Simulation summary

crystal	space group	system	theory	remark	result	lab value
orthorhombic Ta2O5	Cmmm, no. 65	N_O (site 2 of 3), 20% N	PBE0	doubtful: the moment doesn't fit the electron count, so bands are partly filled on this k-mesh	calculated largest energy gap near the Fermi level 0.744 eV; calculated E_gap (HOMO-LUMO) 0.000 eV; cell spin magnetic moment 0.556 μB; largest local magnetic moment (spin contribution) 0.372 μB	undoped Ta2O5 (phase not stated): band gap = 4.0 eV (approximate)
FeSi-type RuSi	P213	Sb substituting for Si, 1 in 16	PW91	doubtful: it includes the strain energy of another functional's geometry	substitution energy 2.1 eV	-
monoclinic ordered Sn0.5Ge0.5O2	P21/c, no. 14	(010) face, 9.4 Å film	GGA-PBE	-	E_vac − E_VBM 8.0 eV	-
PtZr	-	(001) thin film, about 8 Å thick	DFT-LDA	-	DOS within ~0.2 eV of EF 0.811 states/eV per atom	-
B1 AlN	-	(001) face, 6.1 Å film	HSE06@PBE	-	calculated smallest valence-to-conduction band gap at the same k-point 4.346 eV	AlN (F-43m): smallest direct gap = 5.93 eV (film, spectroscopic ellipsometry)
HfSSe	-	isolated sheet	GGA-PBEsol	-	CBM depth below vacuum 5.1 eV	-
hexagonal Mg3Ag	P63/mmc, no. 194	(0001) face, 12.2 Å film	GGA-PBE	-	E_vac − EF 3.9 eV	-
WMoS2Se2	Pm	sheet, 2 layers	rev-vdW-DF2	doubtful	E_vac − E_VBM 6.0 eV	-
Bi4Se5Te	C2/m	-	HSE06@PBE	-	calculated smallest valence-to-conduction band gap at the same k-point 0.611 eV	-
MoGeSi	I4mm	-	r²SCAN	without LO-TO splitting	ω_max(Γ) 366 cm⁻¹	-
trigonal PbCdSeTe	P3m1, no. 156	(11-20) face, 6.9 Å film	HSEsol	-	CBM depth below vacuum 3.3 eV	-
trigonal ordered W0.25Mo0.75N	P-3m1, no. 164	Nb_W, 1 in 4	RPBE	-	DOS within ~0.4 eV of EF 0.414 states/eV per atom	-
rock salt CsF	-	(110) face, 4.3 Å film	GGA-PBEsol	-	E_vac − E_VBM 5.3 eV	-
In2S3	R-3c	-	PET-OMat-S (machine-learned potential)	-	atomic volume 23 Å³ per atom	volume = 21.83 Å³/atom (diffraction)
thortveitite-type Cd2As2O7	C2/m	Cl substituting for O (site 2 of 3), 1 in 21	PBE+D3(BJ)	-	calculated largest energy gap near the Fermi level 1.339 eV; calculated E_gap (HOMO-LUMO) 0.000 eV	-
tetragonal SiTe2	I-42d, no. 122	(110) face, 6.7 Å film	PBE0@PBE	-	calculated bandgap energy 2.3 eV	-